First-principles data

C40 tantalum disilicide, (0001) face, film thickness 6.6 Å
functional: PBE
WF: 4.23 eV
measured: TaSi2 (P6422): work function = 4.75 eV